Computed values

| Crystal | Space group | System | Method | Calculated band-gap energy [eV] | measured |
|---|---|---|---|---|---|
| monoclinic Ge₃Si₂ | Cm | - | PBE | 0.49 | Si0.4Ge0.6 (alloy, amorphous): optical gap = 1.53 eV (film, hydrogenated (about 10 at.% H), E04 gap (absorption 10^4 cm-1), photothermal deflection spectroscopy) |
| theta-Al2Cu | I4/mcm | (100) surface, 12.0 Å film | PBEsol | 0.00 | bulk Al2Cu (Al2Cu type, I4/mcm): band gap = 0 eV (a metal, no gap) |
| InSe | R3m | sheet, 2 layers | HSE06@PBE | 1.67 | InSe (gamma, layered, R3m): optical gap = 1.9 eV (few layers, 2 layers, photoluminescence) |
| rhombohedral Ag₃Au (112̄0) surface | R3̄m | thickness t = 8.6 Å | BLYP | 0.00 | - |
| orthorhombic Ta₃CN₂ (010) surface | Amm2 | thickness t = 4.6 Å | PBEsol | 0.00 | - |
| fluorite HfO₂ | - | - | HSE03 | 5.08 | HfO2 (phase not stated): band gap = 6.0 eV (gate oxide) |
| tetragonal Al₃As₂Sb (100) surface | I4̄m2 | thickness t = 4.2 Å | rSCAN | 1.68 | - |
| GeSiC2 | R3m | (11-20) surface, 6.3 Å film, hydrogen-capped | HSE06@PBE | 3.50 | - |
| tetragonal TiWO₄ (100) surface | I4̄m2 | thickness t = 5.9 Å | LDA | 0.00 | - |
| orthorhombic BiSeCl | Pnma | - | HSE06@PBE | 2.21 | - |
| rhombohedral SnGe₃ (112̄0) surface | R3m | 6.3 Å slab, dangling bonds saturated with H | PBE+D3 | 1.06 | - |
| orthorhombic AlGa₂As₃ | Imm2 | - | PBE+rVV10L | 0.86 | - |